Calculated properties

We ran r2SCAN on RuCo2Al3 in No. 123 and found that its computed band gap is 0.0 eV.
When Ba3V2O8 in R-3m is calculated with r2SCAN (remark: doubtful: it includes the strain energy of another functional's geometry), the formation energy is -3.2 eV per atom.
When NbRu4Al3 in No. 141 is calculated with r2SCAN, the V/N is 14 Å^3/atom.
When CaHfN2O8 in P-3 is calculated with PBEsol, the B0 is 63 GPa.
When PtNb2S4Se2 in No. 12 (+2.4% biaxial strain parallel to (010)) is calculated with r2SCAN+D3(BJ), the computed band gap is 0.0 eV.
We ran r2SCAN on W2MoGe6 in C222 and found that its formation energy is 0.1 eV per atom.
When Ni3Sn-type Ti3In is calculated with MS2, the density of states N(E) averaged over approximately EF ± 0.2 eV is 0.899 states/eV per atom.
We ran PET-OMAD-S (machine-learned potential) on Cu3AgGa5 in No. 119 and found that its polycrystalline shear modulus in the Voigt-Reuss-Hill approximation is 21.74 GPa, its E_VRH is 60.20 GPa, its C11 is 118.6 GPa, its C12 is 65.77 GPa, its C13 is 76.13 GPa and its C33 is 110.5 GPa.
When Y2ZnIn in No. 123 is calculated with PET-MAD-S 1.6 (machine-learned potential), the C44 is 41.05 GPa, the Poisson's ratio (Voigt–Reuss–Hill average) is 0.288, the speed of sound (longitudinal, polycrystalline) is 3.977 km/s, the transverse sound velocity vt of the polycrystalline aggregate is 2.171 km/s and the elastic Debye temperature θD is 247.9 K.
We ran PBEsol+DMFT on CoAgCu3 in R3m (-1% biaxial strain in the (0001) plane) and found that its maximum long-time d-shell magnetic moment in the paramagnetic phase is 1.159 μ_B, its maximum equal-time d-shell moment is 1.723 μ_B and its quasiparticle mass enhancement 1/Z is 3.073.
When Sc6Ru4CuAu in I4/mmm (+4.5% shear strain between [100] and [001]) is calculated with r2SCAN, the computed band gap is 0.0 eV.
We ran PET-OMat-S (machine-learned potential) on Ta7Mo in I4/mmm and found that its polycrystalline shear modulus in the Voigt-Reuss-Hill approximation is 32.82 GPa, its E_VRH is 93.12 GPa, its C11 is 235.3 GPa, its C12 is 171.1 GPa, its C13 is 167.2 GPa and its C33 is 238.9 GPa.
We ran r2SCAN on MnRh2Ge4 in No. 123 and found that its density of states N(E) averaged over approximately EF ± 0.4 eV is 0.444 states/eV per atom, its polycrystalline shear modulus in the Voigt-Reuss-Hill approximation is 32.00 GPa, its E_VRH is 90.22 GPa, its C11 is 203.5 GPa, its C12 is 174.9 GPa and its C13 is 123.7 GPa.
When Ba3SrMg4 in P4/mmm (-1.5% uniaxial strain along [001]) is calculated with r2SCAN, the V/N is 40 Å^3/atom.
When VRe in Pm-3m is calculated with revTPSS, the V/N is 14 Å^3/atom.
We ran vdW-DF-cx on Fe3Zn in I4/mmm and found that its net magnetic moment μ is 1.7 μ_B/atom.
When CaAuAg3 in No. 107 (fixed CaAuCd3 cell) is calculated with HSE12+SOC, the computed band gap is 0.0 eV.
When zinc germanate in No. 148 (-3% strain along [0001], no Poisson relaxation) is calculated with PET-OMAD-S+D3(BJ) (machine-learned potential) (remark: without LO-TO splitting), the ω_max(Γ) is 802 cm⁻¹. As measured, unstrained Zn2GeO4 (R-3) has a highest zone-centre phonon of 802 cm⁻¹ (micro-Raman).
We ran r2SCAN on Cd2LuPt in Cmcm and found that its ρ is 11.68 g/cc, its average nearest-neighbor distance is 2.817 angstrom, its cell parameter a is 4.017 angstrom, its b is 9.684 angstrom, its lattice parameter c is 8.693 angstrom and its ⟨d⟩ from the Lu site to its 13 NNs is 3.227 angstrom.
When Sb2AsTe in R-3m is calculated with r2SCAN, the V/N is 28 Å^3/atom.
When Ga7AlSe5S3 in P3m1 is calculated with HSE06+D3, the V/N is 24 Å^3/atom.
We ran LDA on hcp Ga in P63/mmc (remark: doubtful: it includes the strain energy of another functional's geometry) and found that its ΔE (vs. Pa-3 phase) is -7.82 meV/atom.
We ran r2SCAN on KV2S2O in No. 123 (+1.6% biaxial strain parallel to (001)) and found that its net magnetic moment μ is 0.0 μ_B/atom.
We ran PBEsol on Ca5Au4Al in No. 123 and found that its formation energy is -0.6 eV per atom.
When RhRu5 in Cmmm is calculated with r2SCAN, the V/N is 14 Å^3/atom.
When Ni6GaAl5 in No. 65 is calculated with PBEsol, the elastic Debye temperature θD is 503.5 K.
When KHgO in No. 12 is calculated with PBEsol, the formation energy is -0.8 eV per atom.
When ZrIrCo in No. 74 is calculated with PBEsol, the formation energy is -0.6 eV per atom.
When alpha-diplatinum silicide (+1.2% biaxial strain parallel to (100)) is calculated with SCAN+rVV10, the density of states N(E) averaged over approximately EF ± 0.2 eV is 0.236 states/eV per atom, the average vF is 10.93 10⁵ m/s, the strain-induced change in total energy is 3.656 meV/atom and the average in-plane stress (tensile positive) is 3.198 GPa.
When beta-yttrium pyrosilicate in No. 12 (at 3 GPa) is calculated with mBJ, the electron band mass is 1.59 m_0.
When CaMg6Pr in No. 187 is calculated with HSE06, the net magnetic moment μ is 0.4 μ_B/atom.
When GdYAs2 in No. 166 is calculated with PET-OMat-S (machine-learned potential) (remark: without LO-TO splitting), the ω_max(Γ) is 181 cm⁻¹.